formula	symmetry	system	theory	remark	V/N [Å³ per atom]	experiment
AlSb (aluminium antimonide)	Cm, no. 8	-	r2SCAN	-	26	AlSb (F-43m): volume 28.86 Å³/atom (diffraction)
hexagonal Laves phase Mn2Co3Ge	P63/mmc	-	HSE06	-	13	-
CaAg2SnS4	I-42m	-	HSE06	-	26	-
SeO$_2$Br$_2$	P4/mmm, no. 123	-	PET-MAD-S 1.6 (machine-learned potential)	-	22	-
Mg$_4$CuGa	I422, no. 97	+1.6% equibiaxial strain in (110)	vdW-DF-cx	-	20	-
BaSrCu$_2$Se$_2$F$_2$	P4mm, no. 99	-	PBEsol	-	19	-
MgCd$_2$ZnSe$_4$	P1, no. 1	-	PBEsol	-	26	-
ordered Sn$_{0.5}$Si$_{0.5}$C	Pmm2, no. 25	-	rev-vdW-DF2	-	15	-
Ga2ZnN	Cmcm	-	PBEsol	-	13	-
CdSnS	P3m1, no. 156	-	LDA	-	22	-
Ir$_2$Pt$_7$	P$\bar{3}$1m, no. 162	-	r2SCAN	-	15	-
ZrPdAl	Imma, no. 74	-	PBEsol	-	17	-
CoPd2Zn	P4mm	-	HSE06	doubtful	14	-
LaAlTiO5	C2/c	-	PET-MAD-S 1.6 (machine-learned potential)	-	13	-
CsRb$_2$Ag$_3$As$_2$	R$\bar{3}$m, no. 166	-	r2SCAN	-	31	-
Cu$_3$Al$_5$	C2/m, no. 12	-	PBEsol	-	14	-
MgCuSTe	P4/mmm, no. 123	-	PBEsol+D3(BJ)	-	19	-
CoAu$_5$Ga$_2$Bi$_2$	P3m1, no. 156	-	PBEsol	-	21	-
SrAg$_2$Te$_2$	P$\bar{3}$m1, no. 164	-	r2SCAN+D3(BJ)	-	29	-
La$_4$Ir$_3$Ge	Pmm2, no. 25	under 1.5 GPa pressure	MACE-MPA-0 (machine-learned potential)	-	24	-
CdZn2Bi2	P-3m1	-	PBEsol	-	25	-
stannite-type CZGeSe	-	+3% axial strain in the [110] direction	r2SCAN	-	22	unstrained Cu2ZnGeSe4 (I-42m): volume 21.73 Å³/atom (diffraction)
Ti$_5$Pb	Cmmm, no. 65	+1% equibiaxial strain in (001)	PBEsol	-	18	-
Ti$_4$CoAu	P4/mmm, no. 123	-	SevenNet-0 (machine-learned potential)	-	16	-
CuAu-ordered copper indium disulfide	-	+1% axial strain in the [110] direction	MS2	-	21	unstrained CuInS2 (I-42d): volume 21.04 Å³/atom (diffraction)
AsS (arsenic(II) sulfide)	Fm$\bar{3}$m, no. 225	-	rev-vdW-DF2	-	19	AsS (P21/c): volume 24.90 Å³/atom (296 K, diffraction)
Al$_6$P$_4$SbAs	C222, no. 21	-	r2SCAN	-	22	-
MgPbSnTe3	P3m1	-	PBE0	-	31	-
Au$_3$Ni$_4$	C2/m, no. 12	non-spin-polarized	PBEsol	-	13	-
Li$_2$AgAsI$_6$	R$\bar{3}$, no. 148	-	PBEsol	-	30	-
Y5P4Sb	R-3m	-3% biaxial strain in the (10-10) plane	PET-OMAD-S (machine-learned potential)	-	22	-
Ta2VS6	P-31m	-	rev-vdW-DF2	-	19	-